{"compound": "In1 N3 Sc2", "space_group": "P-3m1, trigonal", "method": "PBEsol", "εs": 45}
{"compound": "As1 H1 Li4", "space_group": "I41/a, tetragonal", "system": "uniaxial [001] strain of -0.75%", "method": "r2SCAN+D3(BJ)-ATM", "εs": 19}
{"compound": "cubic BAs", "method": "PBE", "εs": 10}
{"compound": "zincite (ZnO)", "system": "P = 2 GPa", "method": "PBEsol", "remark": "doubtful", "εs": 10, "expt.": "ZnO (P63mc) at ambient pressure: static permittivity = 9 (300 K, bulk)"}
{"compound": "Co1 Si1 V1", "space_group": "F-43m, cubic", "system": "biaxial ε∥ = +1%, (001) plane", "method": "PBEsol", "remark": "doubtful", "εs": 43}
{"compound": "rutile TiO2", "space_group": "P42/mnm", "system": "at 6 GPa", "method": "PBE", "εs": 407, "expt.": "TiO2 (rutile, P42/mnm) at ambient pressure: static permittivity = 85 (ceramic, 99.5% TiO2)"}
{"compound": "Pb2ZrTiO6", "space_group": "P4mm", "method": "PBE", "εs": 153, "expt.": "PbZr0.5Ti0.5O3 (tetragonal perovskite, mainly c-axis oriented, slight rhombohedral content, P4mm): static permittivity = 250 (film, along c, 300 K, LCR meter)"}
{"compound": "Ga1 P1", "space_group": "R-3m, rhombohedral", "system": "+2% biaxial strain parallel to (11-20), zero out-of-plane strain", "method": "r2SCAN+D4", "εs": 13, "expt.": "unstrained Ga1 P1 (F-43m): static permittivity = 10.75"}
{"compound": "1T-HfSe2", "space_group": "P-3m1", "method": "PBE+D3(BJ)", "εs": 45, "expt.": "static permittivity = 38.2 (CdI2 type, in the basal plane, 298 K, infrared reflectance)"}
{"compound": "O3 Sn1 Zn1", "space_group": "R32, rhombohedral", "method": "PBE", "remark": "doubtful", "εs": 17}
{"compound": "ordered Cd0.25Zn0.75S0.75Se0.25", "space_group": "Pm, monoclinic", "system": "biaxial ε∥ = +1%, (001) plane", "method": "PBEsol", "εs": 10}
{"compound": "ordered Ge0.75Si0.25O2", "space_group": "R-3, rhombohedral", "system": "biaxial ε∥ = -1.2%, (0001) plane", "method": "PBEsol", "εs": 19}
{"compound": "cubic Rb2SnBr6", "system": "biaxial ε∥ = -1.5%, (110) plane", "method": "PBEsol", "remark": "doubtful", "εs": 9}
{"compound": "ordered Al0.5Ga0.5P0.5As0.5", "space_group": "Pmc21, orthorhombic", "system": "P = 0.5 GPa", "method": "PBEsol", "remark": "doubtful", "εs": 12}
{"compound": "Al3 As2 Sb1", "space_group": "Imm2, orthorhombic", "method": "PBEsol", "remark": "doubtful", "εs": 12}
{"compound": "B1 LiCl", "system": "+3% biaxial strain parallel to (111), zero out-of-plane strain", "method": "PBEsol", "εs": 15, "expt.": "unstrained LiCl (Fm-3m): static permittivity = 11.1"}
{"compound": "ferroelectric LiTaO3", "method": "PBEsol", "εs": 41, "expt.": "static permittivity = 45 (single crystal)"}
{"compound": "ordered Mg0.5Zn0.5Se", "space_group": "P3m1, trigonal", "system": "uniaxial [1-100] strain of +1%", "method": "PBE", "εs": 9}
{"compound": "Cd1 F3 Rb1", "space_group": "Pm-3m, cubic", "system": "biaxial ε∥ = -1.5%, (110) plane", "method": "PBE", "εs": 15}
{"compound": "LiCa3MgB3N6", "space_group": "R-3m", "system": "+3.6% biaxial strain in the (0001) plane, other dimensions held", "method": "r2SCAN", "εs": 28}
{"compound": "rocksalt NaBr", "space_group": "Fm-3m, cubic", "method": "PBE+D3", "εs": 7, "expt.": "static permittivity = 6"}
{"compound": "MgTiO3", "space_group": "P4mm", "method": "PBEsol", "εs": 14, "expt.": "MgTiO3 (R-3): static permittivity = 17 (ceramic, at 5 GHz)"}
{"compound": "Ge1 N4 Si2", "space_group": "R3m, rhombohedral", "system": "uniaxial [0001] strain of +1.5%", "method": "PBE", "εs": 14}
{"compound": "MgCdZn2S4", "space_group": "P3m1", "system": "+1% biaxial strain in the (0001) plane", "method": "PBEsol", "εs": 9}
{"compound": "Ca1 P2 Zn2", "space_group": "P-3m1, trigonal", "system": "+1.5% biaxial strain parallel to (11-20), zero out-of-plane strain", "method": "PBEsol", "remark": "doubtful", "εs": 20}
{"compound": "ordered ZnS0.75Se0.25", "space_group": "P3m1, trigonal", "system": "+1.5% biaxial strain parallel to (11-20), zero out-of-plane strain", "method": "PBEsol", "εs": 10}
{"compound": "Al1 O3 Y1", "space_group": "R-3, rhombohedral", "method": "LDA", "εs": 15, "expt.": "Al1 O3 Y1 (Pnma): static permittivity = 16 (298 K)"}
{"compound": "Ta2O5", "space_group": "Cmmm", "method": "PBEsol", "εs": 113, "expt.": "Ta2O5 (phase not stated): static permittivity = 25 (298 K, approximate)"}
{"compound": "2H-SiC", "space_group": "P63mc", "system": "at 10 GPa", "method": "PBE", "εs": 10, "expt.": "SiC (phase not stated) at ambient pressure: static permittivity = 10.03"}
{"compound": "rocksalt LiI", "method": "PBE", "εs": 22, "expt.": "static permittivity = 16.85"}
{"compound": "rhombohedral BaTiO3", "system": "uniaxial [0001] strain of -1.5%", "method": "PBE", "remark": "doubtful", "εs": 37, "expt.": "unstrained BaTiO3 (trigonal perovskite, R3m): static permittivity = 500 (173 to 203 K, approximate, below 100 MHz)"}
{"compound": "CLYC (Cs2LiYCl6)", "method": "PBEsol", "εs": 10}